Computed values

LDA predicts that MoCr<sub>2</sub>Al (space group No. 225) has a net spin moment of 0.66 Bohr magnetons per atom.
r2SCAN predicts that LaZn<sub>2</sub>P<sub>2</sub> (space group No. 139) (fixed LaCu<sub>2</sub>P<sub>2</sub> cell) has a calculated E<sub>g</sub> of 0.00 eV.
r2SCAN gives Zr2RuGe (space group P21/m) a near-Fermi-level density of states (DOS, window half-width ≈ 0.2 eV) of 0.463 states/eV per atom.
PBEsol gives SnTaGe2 (space group No. 156) a volume of 23.1 A^3/atom.
r2SCAN predicts that Ni<sub>2</sub>Si (space group No. 189) has a near-Fermi-level density of states (DOS, window half-width ≈ 0.2 eV) of 0.369 states/eV per atom.
HISS+SOC gives NiCuTe (space group No. 216) (under biaxial strain of -3% in the (001) plane) a volume of 16.1 A^3/atom.
HISS gives AlCoRhNi (space group Pmmm) (remark: doubtful: it relaxed to a cell whose proportions differ from the given one's by over 8%; without LO-TO splitting) a highest Γ-point phonon frequency of 316 cm^-1.
r2SCAN gives LuCu<sub>4</sub>Au (space group No. 216) a formation energy of -0.36 eV atom⁻¹.
SCAN+rVV10 gives SiO<sub>2</sub> (space group No. 182) ([0001] axis strained uniaxially by +0.8%) a volume of 15.5 A^3/atom. When unstrained SiO2 (P3221) is measured, the volume is 12.56 Å³/atom (diffraction).
r2SCAN predicts that CuGa<sub>3</sub>P<sub>2</sub>Te<sub>2</sub> (space group No. 115) has a formation energy of -0.39 eV atom⁻¹.
HSE06 predicts that Sr<sub>2</sub>FeO<sub>2</sub>F<sub>2</sub> (space group No. 139) ([110] axis strained uniaxially by -3.6%) has a lowest optical phonon frequency at Γ (imaginary shown as negative) of 118.4 cm^-1.
r2SCAN gives Cd<sub>3</sub>HgS<sub>2</sub>Te<sub>2</sub> (space group No. 156) (+2% uniaxial deformation along [0001], cell otherwise fixed) an average nearest-neighbour interatomic distance of 2.647 Å, a shortest bond length from Cd to its first coordination sphere of 2.565 Å and a longest center-to-vertex distance in the Cd coordination polyhedron of 2.880 Å.